{"formula": "Mg3Y2Cu", "sg": "No. 194", "xc": "GGA-PBEsol", "lattice constant a [Å]": 5.866, "lattice constant c [Å]": 9.095}
{"formula": "Sb6Se4Te5", "sg": "P-1", "xc": "r2SCAN+D3(BJ)", "lattice constant a [Å]": 4.170, "lattice constant b [Å]": 10.49, "lattice constant c [Å]": 10.99}
{"formula": "wadsleyite (dimagnesium silicate)", "lab value": "a = 5.698, b = 11.438, c = 8.257 Å (diffraction, on the paper's own axes)", "xc": "r²SCAN", "lattice constant a [Å]": 5.694, "lattice constant b [Å]": 11.43, "lattice constant c [Å]": 8.232}
{"formula": "Bi2O2Se", "sg": "I4/mmm", "case": "Al substituting for Bi, 1 in 10", "xc": "r²SCAN", "lattice constant a [Å]": 3.872, "lattice constant c [Å]": 12.33, "mean distance from the doped site to its 4 nearest neighbours [Å]": 1.831, "change in volume per atom [%]": -0.688}
{"formula": "Y2Rh3PdIn2", "sg": "No. 156", "xc": "r²SCAN", "lattice constant a [Å]": 4.512, "lattice constant c [Å]": 8.866}
{"formula": "La6Cu3Zn10In2Ga9", "sg": "No. 3", "case": "distant pair", "xc": "r²SCAN", "lattice constant a [Å]": 6.118, "lattice constant b [Å]": 10.60, "lattice constant c [Å]": 9.650, "shortest distance between the two In atoms [Å]": 6.399}
{"formula": "RhPdIn2", "sg": "P4/mmm", "case": "Cd substituting for In, 1 in 16", "xc": "r²SCAN", "lattice constant a [Å]": 3.123, "lattice constant c [Å]": 6.945, "mean distance from the doped site to its 14 nearest neighbours [Å]": 3.000, "change in volume per atom [%]": -0.144}
{"formula": "Hf3O", "sg": "No. 182", "xc": "r²SCAN", "lattice constant a [Å]": 5.571, "lattice constant c [Å]": 5.099, "density [g/cm³]": 13.37, "mean distance to the nearest neighbour [Å]": 2.245, "shortest distance between two atoms [Å]": 2.245}
{"formula": "Mg3Hf2TiN6", "sg": "No. 12", "xc": "HSE", "lattice constant a [Å]": 13.58, "lattice constant b [Å]": 3.125, "lattice constant c [Å]": 6.221, "density [g/cm³]": 7.249, "mean distance to the nearest neighbour [Å]": 2.152, "β of the conventional cell [°]": 102.9}
{"formula": "Sr2Pd3P3", "sg": "Immm", "case": "Y substituting for Sr (next to 6 P and 8 Pd), 1 in 8", "xc": "r²SCAN", "lattice constant a [Å]": 4.188, "lattice constant b [Å]": 4.206, "lattice constant c [Å]": 34.33, "mean distance from the doped site to its 14 nearest neighbours [Å]": 3.188, "change in volume per atom [%]": -1.230}
{"formula": "rhombohedral potassium metaniobate", "sg": "No. 160", "case": "In_Nb center, substituted fraction x = 1/7", "xc": "GGA-PBEsol", "lattice constant a [Å]": 5.694, "lattice constant c [Å]": 6.983, "mean distance from the doped site to its 6 nearest neighbours [Å]": 2.136, "change in volume per atom [%]": 1.883}
{"formula": "La4Ga3Sn", "sg": "No. 25", "case": "Cd_Ga center (site 1 of 3), substituted fraction x = 1/12", "xc": "r²SCAN", "lattice constant a [Å]": 4.327, "lattice constant b [Å]": 4.684, "lattice constant c [Å]": 11.65, "mean distance from the doped site to its 2 nearest neighbours [Å]": 2.790, "change in volume per atom [%]": 0.830}
{"formula": "Sr3TiO5", "sg": "No. 140", "case": "Zr_Ti center, substituted fraction x = 1/4", "xc": "HSE", "lattice constant a [Å]": 6.923, "lattice constant c [Å]": 11.61, "mean distance from the doped site to its 4 nearest neighbours [Å]": 1.927, "change in volume per atom [%]": 1.811}
{"formula": "Ca3Pd9B2Sn", "sg": "No. 164", "case": "Na_Ca center (12-fold site), substituted fraction x = 1/6", "xc": "r²SCAN", "lattice constant a [Å]": 5.816, "lattice constant c [Å]": 9.043, "mean distance from the doped site to its 12 nearest neighbours [Å]": 2.915, "change in volume per atom [%]": -0.909}
{"formula": "copper thiochromite (CuCr2S4)", "sg": "No. 227", "case": "Al_Cu center, substituted fraction x = 1/4", "xc": "GGA-PBEsol", "lattice constant a [Å]": 9.755, "mean distance from the doped site to its 4 nearest neighbours [Å]": 2.262, "change in volume per atom [%]": 2.154}
{"formula": "MgZn3S2Te2", "sg": "Pm", "xc": "r²SCAN", "lattice constant a [Å]": 6.675, "lattice constant b [Å]": 4.090, "lattice constant c [Å]": 7.248, "β of the conventional cell [°]": 90.44}
{"formula": "Fe2Ni7", "sg": "No. 189", "xc": "GGA-PBEsol", "lattice constant a [Å]": 6.747, "lattice constant c [Å]": 2.429}
{"formula": "γ-indium(II) selenide", "case": "Pd_Se center (site 1 of 2), doped with 12.5% palladium", "xc": "r2SCAN+rVV10", "lattice constant a [Å]": 3.978, "lattice constant c [Å]": 23.97, "mean distance from the doped site to its 3 nearest neighbours [Å]": 2.665, "change in volume per atom [%]": -7.002}
{"formula": "Zn3In2Ge3N8", "sg": "Cmm2", "case": "C substituting for N (next to 1 In and 3 Zn), 1 in 16", "xc": "r²SCAN", "lattice constant a [Å]": 6.494, "lattice constant b [Å]": 6.570, "lattice constant c [Å]": 9.482, "mean distance from the doped site to its 4 nearest neighbours [Å]": 2.002, "change in volume per atom [%]": 0.443}
{"formula": "MgPb2S2Se", "sg": "No. 156", "xc": "r²SCAN", "lattice constant a [Å]": 4.081, "lattice constant c [Å]": 10.22}
{"formula": "Ti6CSb", "sg": "No. 148", "xc": "r²SCAN", "lattice constant a [Å]": 8.002, "lattice constant c [Å]": 7.025}
{"formula": "NbW2S3Te3", "sg": "No. 8", "xc": "r2SCAN+rVV10", "lattice constant a [Å]": 13.69, "lattice constant b [Å]": 3.419, "lattice constant c [Å]": 10.49}
{"formula": "Cu6InO8", "sg": "Fm-3m", "case": "C substituting for O, 12.5% C", "xc": "r²SCAN", "lattice constant a [Å]": 9.161, "mean distance from the doped site to its 3 nearest neighbours [Å]": 1.870, "change in volume per atom [%]": 1.025}
{"formula": "rock-salt zirconium(IV) carbide", "lab value": "a = 4.68 Å (fcc)", "xc": "r²SCAN", "lattice constant a [Å]": 4.711}
{"formula": "KIrS2", "sg": "No. 160", "case": "Se_S center (site 1 of 2), substituted fraction x = 1/14", "xc": "r²SCAN", "lattice constant a [Å]": 3.704, "lattice constant c [Å]": 20.59, "mean distance from the doped site to its 3 nearest neighbours [Å]": 2.494, "change in volume per atom [%]": 1.061}
{"formula": "Dy2CuGa", "sg": "No. 123", "xc": "GGA-PBEsol", "remark": "not the ground state", "lattice constant a [Å]": 3.452, "lattice constant c [Å]": 7.056, "density [g/cm³]": 9.052, "mean distance to the nearest neighbour [Å]": 2.992, "shortest distance between two atoms [Å]": 2.972}
{"formula": "MgAgCuIn", "sg": "No. 216", "case": "Au_In center, substituted fraction x = 1/8", "xc": "r²SCAN", "remark": "doubtful: the cell may not be fully relaxed", "lattice constant a [Å]": 6.483, "change in volume per atom [%]": -1.167}
{"formula": "ordered Cd0.25Hg0.75Te", "sg": "No. 115", "case": "Au_Hg center (site 2 of 2), substituted fraction x = 1/12", "xc": "r²SCAN", "lattice constant a [Å]": 4.609, "lattice constant c [Å]": 13.19, "mean distance from the doped site to its 4 nearest neighbours [Å]": 2.722, "change in volume per atom [%]": -1.211}
{"formula": "ordered Cd0.25Zn0.75Te", "sg": "No. 160", "xc": "HSE", "lattice constant a [Å]": 4.414, "lattice constant c [Å]": 43.45, "density [g/cm³]": 5.565, "mean distance to the nearest neighbour [Å]": 2.679, "shortest distance between two atoms [Å]": 2.656}
{"formula": "AsTe", "sg": "C2/m", "xc": "r2SCAN+D3(BJ)", "lattice constant a [Å]": 6.944, "lattice constant b [Å]": 4.006, "lattice constant c [Å]": 22.95, "density [g/cm³]": 6.323, "mean distance to the nearest neighbour [Å]": 2.802, "mean distance from As to its 3 nearest neighbours [Å]": 2.748}
{"formula": "strontium dialuminate (SrAl4O7)", "sg": "No. 15", "case": "Na_Sr center, substituted fraction x = 1/4", "xc": "HSE", "lattice constant a [Å]": 13.06, "lattice constant b [Å]": 9.099, "lattice constant c [Å]": 5.493, "mean distance from the doped site to its 7 nearest neighbours [Å]": 2.667, "change in volume per atom [%]": -0.065}
{"formula": "MoNi2Si2", "sg": "No. 127", "case": "As_Si center, substituted fraction x = 1/12", "xc": "r²SCAN", "lattice constant a [Å]": 6.746, "lattice constant c [Å]": 2.629, "mean distance from the doped site to its 11 nearest neighbours [Å]": 2.534, "change in volume per atom [%]": 1.097}